Simulation summary

Compound & Space group & experiment & Theory & Energy of formation [eV/atom] \\
\hline
K2Sc2US6 & C2/m & - & r2SCAN+rVV10 & -1.98 \\
CaBr$_{2}$·H$_{2}$O & #62 & - & r2SCAN+rVV10 & -1.72 \\
WRb$_{2}$S$_{4}$ & #62 & - & r2SCAN+rVV10 & -1.17 \\
Al$_{8}$AuRh$_{2}$ & #12 & - & r2SCAN & -0.53 \\
TiS$_{2}$ & #194 & TiS2 (P-3m1): formation enthalpy = -426.9 kJ/mol (powder, combustion calorimetry) & r2SCAN+rVV10 & -1.49 \\
ZnMgCaSr & #216 & - & r2SCAN & -0.07 \\
Ag$_{2}$Zr & #191 & - & r2SCAN & -0.06 \\
CuCo$_{3}$Zr$_{2}$ & #194 & - & r2SCAN & -0.19 \\